Simulation summary

r²SCAN gives TaH3As2O9 (space group C2) a ΔH_f of -1.61 eV atom⁻¹.

HSE gives Cu1 Na1 O2 (space group Pnma) a calculated minimum direct band gap of 3.25 eV.

a learned potential, at 300 K with vibrations, on a structure that the potential relaxed and DFT didn't gives Cr1 Cu1 O2 (space group R-3m) a MLIP atomic volume at 300 K with phonon contributions of 10.93 Å^3/atom. In experiments on it, the volume is 10.91 Å³/atom (diffraction).

Boltzmann equation in PET-MAD, on a structure that the potential relaxed and DFT didn't, with Na's mass set to 39.1 gives Na1 O2 Y1 (space group R-3m) (temperature: 300, mass of: Na, mass: 39.1) an average κ_L at 300 K (MLIP, BTE, one element's mass modified) of 7.02 W/(m K), a lattice thermal conductivity along the most conductive direction at 300 K from the Boltzmann transport equation (machine-learned potential, atomic mass of one element changed) of 8.79 W/(m K), a lattice thermal conductivity along the least conductive direction at 300 K (BTE, machine-learned potential, atomic mass of one element changed) of 3.47 W/(m K), a lattice thermal conductivity anisotropy ratio κ_max/κ_min at 300 K (BTE, machine-learned potential, one element's mass changed) of 2.54, a MLIP-BTE mean phonon thermal conductivity κ_ph at 300 K with no isotopic disorder and the atomic mass of one element replaced of 7.02 W/(m K) and a MLIP-BTE average phonon linewidth normalized by frequency at 300 K with mass substitution on one element of 2.2 %.

r²SCAN+rVV10 predicts that I6 In1 Na1 Rb2 (space group Fm-3m) has an electron effective mass of 0.28 m0.

r²SCAN predicts that Ge1 O6 Si2 (space group P42/mnm) has a net spin moment of 0.00 μB per atom.

r²SCAN predicts that Hf1 Li1 Rb1 Te3 (space group Cmcm) has a mean atomic volume of 31.7 Å^3/atom.

HSE gives Rb2ScInO4 (space group I-4) a calculated band gap of 4.45 eV.

LDA gives Te4 Ti1 Zr4 (space group I4/m) a ΔH_f of -0.88 eV atom⁻¹.

PBEsol, harmonic gives HfPdAu2 (space group Pmmn) (element: Au) a 1D u_rms (Au, 298 K, PBEsol) of 0.072 Å.

r²SCAN gives RbAlO2 (space group I-42d) an ε(0) of 9.0.

PBEsol with the coupling to phonons predicts that Mg1 Sc1 Zr1 (space group P4mm) has an electronic specific heat coefficient γ of 11.09 mJ/(mol K²).

r²SCAN gives RbNaNb2O6 (space group Amm2) a density ρ of 4.97 g/cc, an energy above the convex hull of competing phases of 28 meV per atom and a cohesion energy of 5.88 eV atom⁻¹.

r²SCAN predicts that CaSiO3 (space group I4/mcm) has a ΔH_f of -3.08 eV atom⁻¹. Experimentally, CaSiO3 (wollastonite, P-1) has a formation enthalpy of -1567.3 kJ/mol (298 K).

r²SCAN+rVV10 predicts that Br3 Pb1 Rb1 (space group P4/mbm) has an electron effective mass of 0.25 m0.

r²SCAN predicts that Br1 H1 Sr1 (space group P4/nmm) has a high-frequency dielectric constant ε_∞ (r2SCAN) of 3.68.

r²SCAN predicts that NaNb3S6 (space group P-31m) (remark: the magnetic order is undecided) has a maximum local moment m_max of 0.10 μB, a magnetic polarization J of 0.01 T, a Fermi-level spin polarization magnitude of 5 % and an energy of the lowest non-ferromagnetic order relative to the ferromagnetic state of 1 meV per magnetic atom.

PBEsol, of the electrons alone, at long wavelengths gives Ba1 Bi1 Lu1 S4 (space group Pnma) a refractive index (RI) of 2.877 and a birefringence Δn of 0.131.

GGA-PBEsol gives Li1 Mg1 Pt2 Sb2 (space group P-4m2) a mean atomic volume of 19.9 Å^3/atom.

r²SCAN predicts that Ba2InNbO6 (space group Fm-3m) has a highest zone-centre vibrational wavenumber excluding the longitudinal-optical (LO) shift of 798 cm-1, a position of the strongest Raman peak between 120 and 400 cm⁻¹ of 383 cm-1, a Raman scattering efficiency of the strongest peak in the 120–400 cm⁻¹ range of 51.1 10⁻⁹ per cm and steradian, a differential Raman cross-section per unit volume summed over all non-LO lines between 120 and 400 cm⁻¹ of 51.1 10⁻⁹ per cm and steradian and an area of the most intense Raman band in the 120–400 cm⁻¹ range as a percentage of the full-spectrum area of 29 %.

r²SCAN+rVV10 predicts that Bi2 Ca1 F1 O2 (space group P-3m1) has a calculated minimum direct band gap of 1.23 eV.

r²SCAN predicts that As1 H1 Na1 Ni1 (space group P-6m2) has a net spin moment of 0.00 μB per atom.

r²SCAN+rVV10 gives Au1 Li3 S2 (space group P42/mcm) a density ρ of 4.53 g/cc, an energy above the convex hull of competing phases of 21 meV per atom and a cohesion energy of 3.61 eV atom⁻¹.

r²SCAN, static, by perturbation theory gives lithium niobate-type MgTiO3 a static powder d_eff of 11.53 pm/V and a largest zero-frequency second-harmonic coefficient d for co-polarized fields of 22.41 pm/V.

DD-RSH-CAM with spin-orbit coupling predicts that I3 N1 Zn1 Zr1 (space group Pmmn) has a calculated smallest vertical gap relative to the band gap E_g, both from DD-RSH-CAM of 0.00 eV.

r²SCAN, from the Fermi surface predicts that Na1 O9 W3 (space group P-3m1) has an average unscreened plasma frequency of 4.13 eV.

DD-r²SCANH with spin-orbit coupling predicts that Ag2IF·H2O (space group P21) has a DD-r2SCANH minimum direct gap minus fundamental gap of 0.01 eV.

r²SCAN gives Cs1 Ge1 Lu1 O4 (space group Pna21) a ΔH_f of -2.55 eV atom⁻¹.

r²SCAN with independent particles and HSE06's gap, at 589 nm predicts that ordered K2Se0.5S0.5 (space group I41/amd) has a birefringence at 589 nm (if below the direct band gap) of 0.000 and a refractive index at 589 nm (for photon energies below the direct gap) of 1.86.

r²SCAN predicts that BaCuSi2As3 (space group P-62m) has a calculated minimum direct band gap of 1.03 eV.

r²SCAN+rVV10 gives Cr1 Cu2 S4 Sn1 (space group I-42m) a density ρ of 4.44 g/cc, an energy above the convex hull of competing phases of 169 meV per atom and a cohesion energy of 3.95 eV atom⁻¹.

r²SCAN+rVV10 gives Mg1 Pt1 Si1 (space group Pnma) a mean atomic volume of 15.9 Å^3/atom.